First-principles data

Calculations on CoMnTe2 in P-3m1 with PET-OMat-S (machine-learned potential) yield a bulk elastic modulus of 51 GPa.

Calculations on HfPt3Si4 in Pm (uniaxially strained by +2.4% along [100], zero transverse strain) with PET-MAD-S 1.6 (machine-learned potential) yield an energy relative to the unstrained structure of 6.563 meV per atom and a uniaxial stress (tension positive) of 5.246 GPa.

Calculations on rock-salt HfN in Fm-3m with MACE-MPA-0 (machine-learned potential) yield a bulk elastic modulus of 283 GPa. Experiment gives it a bulk modulus of 260 GPa.

With GGA-PBEsol, we obtain for Ru3Cu in P-6m2 a frequency of the lowest Γ-point optical mode (negative values denote imaginary frequencies) of 104.0 1/cm.

With SevenNet-0 (machine-learned potential), we obtain for W2MoGe3Si3 in Cm (uniaxial strain ∥ [001]: -1.5%) an energy relative to the unstrained structure of 1.619 meV per atom and a uniaxial stress (tension positive) of -2.440 GPa.

Calculations on ordered AlTe0.5Se0.5 in R3m with HSE yield a calculated smallest direct gap of 1.950 eV.

Calculations on ordered Ta0.5Nb0.5P in Pmm2 (ordered, space group Pmm2, 25% unlike pairs) with revPBE yield a calculated VBM–CBM gap of 0.00 eV.

With DFT-LDA, we obtain for Cs2ClBr in P4/mmm (+1.2% biaxial strain in the (001) plane) (remark: without LO-TO splitting) a highest phonon wavenumber at q = 0 (without LO–TO splitting) of 134 1/cm.

Calculations on Nb2TiWO8 in Cm (uniaxial strain ∥ [001]: -0.75%) with r²SCAN yield a DOS near EF (about ±0.4 eV) of 0.310 states/eV per atom, an energy relative to the unstrained structure of 0.439 meV per atom and a uniaxial stress (tension positive) of -1.563 GPa.

With GGA-PBE, we obtain for ScGeSbTe4 in I-4m2 (ε_biax = -0.75% in the (001) plane) a length of lattice vector a of 5.988 angstrom, a unit cell dimension c of 11.93 angstrom, a D_calc of 5.819 g/cm^3, an avg. NN distance rNN of 2.958 angstrom, a shortest Sc–neighbor distance in the first coordination shell of 2.908 angstrom and a longest Sc bond length in the first coordination shell of 2.994 angstrom.

With PET-OMat-S (machine-learned potential), we obtain for HfPdAl in F-43m a bulk elastic modulus of 108 GPa.

With GGA-PBE, we obtain for thiospinel CuIr2S4 in Fd-3m (-4.5% biaxial (001) strain at constant perpendicular cell length) an energy relative to the unstrained structure of 64.94 meV per atom and an avg. in-plane stress (+ = tension) of -14.54 GPa.

Calculations on InGa2PSb2 in I-4m2 with GGA-PBEsol yield a formation enthalpy of -0.10 eV per atom.

Calculations on platinum (Pt) with GGA-PBEsol yield a DOS near EF (about ±0.2 eV) of 1.790 states/eV per atom, an average electron speed at the Fermi level of 4.352 10⁵ m/s, a Hill shear modulus of 70.18 GPa, a Hill-averaged Young's modulus of 194.9 GPa, an elastic tensor component C11 of 363.8 GPa and an elastic tensor component C12 of 256.0 GPa. Experimentally, it has a shear modulus of 64 GPa (fcc), a Young's modulus of 170 GPa (fcc), a C11 of 346.7 GPa (single crystal, 300 K) and a C12 of 251 GPa (cubic, single crystal, 298 K).

With GGA-PBE, we obtain for B1 calcium selenide an average electron effective mass of 0.40 m_e.

Calculations on PtIr2NiSi4 in Pm with MACE-MPA-0 (machine-learned potential) yield a Hill shear modulus of 87.61 GPa, a Hill-averaged Young's modulus of 226.9 GPa, a Poisson's ratio νH in the Hill approximation of 0.295, a polycrystalline longitudinal sound velocity of 5.241 km/s, a polycrystalline transverse sound velocity of 2.825 km/s and a Debye temperature from elastic wave velocities of 387.8 K.

With GGA-PBEsol, we obtain for GeSiN2O in Cm a formation enthalpy of -1.14 eV per atom.

Calculations on Co5Ag6Al in P3m1 with PET-OMat-S (machine-learned potential) yield an elastic tensor component C44 of 27.15 GPa, a Poisson's ratio νH in the Hill approximation of 0.363, a polycrystalline longitudinal sound velocity of 4.235 km/s, a polycrystalline transverse sound velocity of 1.963 km/s and a Debye temperature from elastic wave velocities of 267.7 K.

With PW91, we obtain for delafossite PdCoO2 in R-3m (-1.5% uniaxial strain along [11-20]) (remark: doubtful) a DOS near EF (about ±0.2 eV) of 0.184 states/eV per atom.

Calculations on ruthenium metal (Ru) (4 GPa) with GGA-PBEsol yield a bulk elastic modulus of 370 GPa. Measurements on Ru (P63/mmc) at ambient pressure find a bulk modulus of 327.1 GPa.

With DFT-LDA, we obtain for CaBe2Ge2 in P4/nmm a mean atomic volume of 15.0 Å^3/atom. Experiment gives it a volume of 16.03 Å³/atom (diffraction).

Calculations on CaIn2SiGe in I4mm with SevenNet-0 (machine-learned potential) yield a mean atomic volume of 25.0 Å^3/atom.

Calculations on B2 HfRu with PW91 yield a mean atomic volume of 17.1 Å^3/atom. Experiment gives it a volume of 16.90 Å³/atom (diffraction).

With B3LYP, we obtain for Cd2AsI in P3m1 a calculated VBM–CBM gap of 0.86 eV.